Computed values

[HSE06 on r2SCAN geometries] amorphous form of InGaZnO4, Zn atom (bonded to 4 O at 1.90 to 2.19 Å), sample 2, generated by quenching, no defect introduced (remark: such values missed their lab check; a learned potential made the glass): C_Q(⁶⁷Zn) = -33.2 MHz
[optB88-vdW//r2SCAN+rVV10] methylated amorphous SiO2 with 2.8 × 10¹⁴ Si-CH3/cm² and 1.4 × 10¹⁴ OH/cm² (SiOCH model), reaction O-H* + SiH2I2 → O-SiHI2* + H2, 1.45 nm² of surface per supercell (remark: not checked against measurements; one patch of a glass that a learned potential made; the slab may have a lower form): ΔE_rxn (separated reactants → adsorbed products) = -1.49 eV, E(separated products) − E(separated reactants) = -1.43 eV, by-product desorption energy = 0.06 eV
[r2SCAN] Li7Ge2 (Cmmm), axes c < a < b: cell parameter a = 9.160 Å, b lattice parameter = 13.175 Å, c-axis lattice parameter = 4.479 Å [expt.: a = 9.24, b = 13.21, c = 4.63 Å (on the paper's own axes)]
[r2SCAN+rVV10//rev-vdW-DF2] surface decomposition of CH3F* to CH3* + F* on the Si termination of NiSi2(111) (remark: not checked against measurements): energy change of the surface reaction, each species adsorbed on its own = -3.06 eV
[HSE06] alpha-trisilicon tetranitride, Mn_i defect: dNN(Mn–N) at q = +2 = 2.21 Å, dNN(Mn–N) at q = +1 = 2.39 Å, dNN(Mn–N) at q = 0 = 2.29 Å, dNN(Mn–Si) at q = -1 = 2.40 Å, dNN(Mn–N) at q = -4 = 2.18 Å
[r2SCAN+rVV10] adsorbed Cu monomer on the clean (001) surface of beta-Mo2N, adsorbed without reacting with the surface (remark: this method missed its lab check; the slab's magnetism may be an artefact): adsorption energy relative to the isolated gas-phase atom (positive = exothermic) = 3.54 eV
[HSE06] rutile germanium(IV) oxide (P42/mnm, No. 136), Mg diffusing interstitially, path: the lowest for long-range travel along one line, charge +2 (remark: not checked against measurements): ΔP_min, lowest principal value of the transition-state elastic dipole tensor less the orientational average of the ground-state one (P > 0 for expansion) = 0.3 eV, intermediate principal component of the activation elastic dipole, saddle point minus orientation-averaged ground state (positive if it expands the crystal) = 2.5 eV, maximum eigenvalue of the elastic dipole difference P_saddle − ⟨Pgs⟩, with ⟨ ⟩ the average over orientations (positive = expansive) = 2.5 eV
[ωB97M-V/SMD//B3LYP-D4] Si–C bond cleavage by aqueous F⁻ in the low-k organosilicate cluster model SiF3-CH3, 4 additional explicit H₂O, etchant at 1 mol L⁻¹, associative reaction path (remark: this method missed its lab check; no saddle was found, so a constrained structure stands in for it; in ωB97M-V/SMD it lies below a neighboring minimum, so is no barrier from that side): ΔG‡(TS1) vs. separated reactants (Si–F formation, 25 °C) = 28.4 kJ mol⁻¹
[r2SCAN + harmonic transition-state theory] wolfram (W) (Im-3m, No. 229), Cl diffusing interstitially, Cl2 atmosphere at 1 bar, treated as a dilute solid solution with no compound precipitation (remark: not checked against measurements): log₁₀[Φ/(atoms m⁻¹ s⁻¹)] at 100 °C = -99.1, log₁₀[Φ/(atoms m⁻¹ s⁻¹)] at 400 °C = -47.3, log₁₀[Φ/(atoms m⁻¹ s⁻¹)] at 800 °C = -23.2
[r2SCAN+rVV10] F/Si(100)-(2×1) with F-Si-Si-F dimers, etch step (*Si)2SiF2 + H2O(g) → (*Si)SiF2(OH) + *SiH (H2O breaking the Si-Si back bond; once the site has reacted with 1 F2), simulation box with 1.18 nm² in-plane area: change in outward dipole moment per cell from the initial surface to the transition state = 0.34 e Å, TS Hirshfeld charge (reacting O atom) = -0.12 e, TS Hirshfeld charge (reacting H atom) = 0.15 e, change in outward dipole moment per cell from the initial surface to the adsorbed products = 0.11 e Å
[LAK] La on Ru's site in a stack of amorphous HfO2 between Ru(0001) electrodes, 1.0 Å from the electrode's outer plane at interface 1, at a site bonded to 1 Hf + 9 Ru, 10.5×10¹³ per cm² (remark: one site in one model; the defect moves or rebonds away from this site): Bader charge of the La atom = 1.49 e
[r2SCAN+rVV10] o-Hf0.5Zr0.5O2 (Pca2₁, polar), biaxially strained (+3%) (001) film, single Hf16Zr16O64 SQS, coherent polarization reversal through the tetragonal structure (remark: not checked against measurements; the tetragonal structure is no minimum here, so the path may pass by others): half of the polarisation reversal 2P_s along the c-axis = 40.9 μC/cm2
[r2SCAN] 3C-carborundum, Mo_i defect (remark: this charge state isn't settled): Bader charge of the Mo atom in charge state +2 = 0.26 e
[HSE06 on r2SCAN+rVV10 geometries] antipolar orthorhombic (Pbca) HfO2 with Be on 9.38% of the cation sites and compensating vacancies on 4.69% of the O sites, stress-free, one quasi-random Hf29Be3O61 cell (remark: not checked against measurements; the polar phase is strongly distorted; a more distorted form of the stress-free polar phase is lower): top of the occupied states relative to that of the polar Pca2_1 phase, anion-aligned = 0.10 eV, CBM position referenced to the CBM of the polar Pca21 phase, using anion alignment = 0.00 eV
[HSE06] tetragonal lead(II) titanate, F_i defect, atoms exchanged with reservoirs of the pure elements (remark: a lower state may be missing; the guest may have taken a host atom's site; not checked against measurements): E_form at the VBM (q = +1) = -1.06 eV
[r2SCAN+rVV10] Ba-doped rock-salt MgO (4 Ba replacing Mg in 16 formula units), SG P1, 1 SQS cell, unstressed (remark: not checked against measurements; the rock-salt cell is probably only metastable; the rock-salt cell is partly reconstructed): average Ba bond length = 2.609 Å, shortest nearest-neighbour bond length at Ba sites = 2.395 Å, effective coordination number of Ba = 5.4, largest deviation of Ba from its ideal lattice site = 0.44 Å, average Mg bond length = 2.070 Å, shortest nearest-neighbour bond length at Mg sites = 1.912 Å